First-principles data

TiTaC$_2$ (#166) / LDA / electronic DOS in a window of about ±0.2 eV centered on the Fermi energy 0.297 states/eV per atom / average Fermi velocity 6.749 10⁵ m/s
HfTi$_2$CN$_2$ (#156) / PBEsol / electronic DOS in a window of about ±0.2 eV centered on the Fermi energy 0.352 states/eV per atom / VRH shear modulus G 191.3 GPa / Hill-averaged Young's modulus 466.1 GPa / C$_{11}$ 520.2 GPa / C$_{12}$ 136.8 GPa / C$_{13}$ 167.0 GPa
PtTe (#194), fixed ZrTe cell / PBE (remark: doubtful) / electronic DOS in a window of about ±0.2 eV centered on the Fermi energy 0.783 states/eV per atom / average Fermi velocity 4.896 10⁵ m/s
MgCu2-type LuAl$_2$ / PBEsol / electronic DOS in a window of about ±0.2 eV centered on the Fermi energy 0.589 states/eV per atom / ħω_p (directional average) 4.142 eV / ⟨ρλ⟩ (orientational average) 14.10 10⁻¹⁶ Ω m²
delta-Al$_3$Ni$_2$, under uniaxial strain of +3% in the [0001] direction, other dimensions fixed / PBEsol / electronic DOS in a window of about ±0.2 eV centered on the Fermi energy 0.267 states/eV per atom / ħω_p (directional average) 5.285 eV / Drude plasma frequency for light polarized in the basal plane 5.696 eV / bare c-axis plasma frequency ω$_p$,c 4.349 eV / ⟨ρλ⟩ (orientational average) 13.81 10⁻¹⁶ Ω m² / basal-plane ρλ 11.98 10⁻¹⁶ Ω m²
α-Ca, ε$_{biax}$ = -4.5% in the (001) plane / r²SCAN / electronic DOS in a window of about ±0.2 eV centered on the Fermi energy 1.171 states/eV per atom / average Fermi velocity 4.302 10⁵ m/s / ħω_p (directional average) 4.498 eV / Drude plasma frequency for light polarized in the basal plane 4.521 eV / bare c-axis plasma frequency ω$_p$,c 4.451 eV / ⟨ρλ⟩ (orientational average) 12.96 10⁻¹⁶ Ω m²
In$_2$AlN$_2$Sb (#119) / r²SCAN / electronic DOS in a window of about ±0.2 eV centered on the Fermi energy 0.273 states/eV per atom
LuTl$_3$ (#221) / PBEsol (remark: doubtful) / electronic DOS in a window of about ±0.2 eV centered on the Fermi energy 0.436 states/eV per atom / average Fermi velocity 7.532 10⁵ m/s
rock-salt ZrN (Fm-3m), -3% biaxial strain in the (001) plane, other dimensions held / PBE / electronic DOS in a window of about ±0.2 eV centered on the Fermi energy 0.317 states/eV per atom / average Fermi velocity 10.39 10⁵ m/s / ħω_p (directional average) 9.145 eV / Drude plasma frequency for light polarized in the basal plane 9.252 eV / bare c-axis plasma frequency ω$_p$,c 8.929 eV / ⟨ρλ⟩ (orientational average) 6.402 10⁻¹⁶ Ω m² [measured: ZrN (Fm-3m): plasma energy 7.35 eV (film, 295 K, Drude-Lorentz fit to published optical spectra), plasma energy 8.07 eV (at room temperature, by spectroscopic ellipsometry, on an epitaxial film), plasma energy 8.08 eV (film, Drude-Lorentz fit to a published dielectric function)]
HfV3N4 (P4/mmm), on the lattice of HfTi3N4 / PBEsol / electronic DOS in a window of about ±0.2 eV centered on the Fermi energy 0.865 states/eV per atom / spin polarisation near the Fermi level 15.84 % / largest single-site spin moment (m$_{max}$) 0.440 μ_B
LaZn$_5$ (#191) / LDA / electronic DOS in a window of about ±0.2 eV centered on the Fermi energy 0.381 states/eV per atom
WC-type MoP, +4.5% biaxial (10$\bar{1}$0) strain at constant perpendicular cell length / PBEsol / electronic DOS in a window of about ±0.2 eV centered on the Fermi energy 0.435 states/eV per atom / average Fermi velocity 5.726 10⁵ m/s / ħω_p (directional average) 5.155 eV / ⟨ρλ⟩ (orientational average) 11.60 10⁻¹⁶ Ω m² / strain energy 96.66 meV per atom / mean in-plane normal stress in the tension-positive convention 21.88 GPa
TaMo (P4/nmm) / LDA / electronic DOS in a window of about ±0.2 eV centered on the Fermi energy 0.583 states/eV per atom / average Fermi velocity 7.363 10⁵ m/s
hexagonal TiB$_2$, under an applied pressure of 5 GPa / PBE / electronic DOS in a window of about ±0.2 eV centered on the Fermi energy 0.129 states/eV per atom
In (I4/mmm), +3% uniaxial strain along [100] / AM05 / electronic DOS in a window of about ±0.2 eV centered on the Fermi energy 0.442 states/eV per atom / average Fermi velocity 15.25 10⁵ m/s / ħω_p (directional average) 10.79 eV / ⟨ρλ⟩ (orientational average) 6.943 10⁻¹⁶ Ω m² / longitudinal stress in uniaxial tension (+) or compression (−) 0.163 GPa [measured: unstrained In (I4/mmm): plasma energy 10.9 eV (unrestricted Drude plus two-Lorentz fit)]
WC-type NbN (P-6m2), -1% biaxial strain in the (11-20) plane / revPBE / electronic DOS in a window of about ±0.2 eV centered on the Fermi energy 0.115 states/eV per atom / ħω_p (directional average) 1.601 eV / ⟨ρλ⟩ (orientational average) 60.45 10⁻¹⁶ Ω m² / strain energy 4.979 meV per atom / mean in-plane normal stress in the tension-positive convention -7.081 GPa [measured: NbN (Fm-3m): plasma energy 10.6 eV (film, ellipsometry)]